At the GFN1-xTB (tight binding) level, α-elemental tin (space group Fd-3m, No. 227) shows an empirically estimated Vickers hardness of 2.568 GPa, a longitudinal sound speed in the polycrystalline material of 3.774 km s⁻¹, a transverse sound velocity vt of the polycrystalline aggregate of 1.724 km s⁻¹ and a θD^el of 177.8 K. In experiments on it, the Debye temperature is 210 K (gray). In experiments on Sn (I41/amd), the Vickers hardness is 0.05 GPa, the longitudinal speed of sound is 3.32 km/s (298 K) and the transverse speed of sound is 1.7 km/s (approximate).
According to PET-MAD-S 1.6 (machine-learned potential), zinc-blende aluminium antimonide has an empirically estimated Vickers hardness of 3.987 GPa, a longitudinal sound speed in the polycrystalline material of 4.543 km s⁻¹, a transverse sound velocity vt of the polycrystalline aggregate of 2.514 km s⁻¹ and a θD^el of 269.7 K. When it is measured, the Knoop hardness is 4 GPa, the longitudinal speed of sound is 4.91 km/s, the transverse speed of sound is 2.84 km/s and the Debye temperature is 292 K (referred to 0 K).